Simulation summary

Measurements on TiO2 (P42/mnm) find an ionisation energy of 7.57 eV (single crystal, (001) face, UPS work function plus XPS valence-band edge). The (001) facet of titanium dioxide(B) (12.5 Å film) was studied in DFT (LDA), where its ionization potential equals 7.24 eV.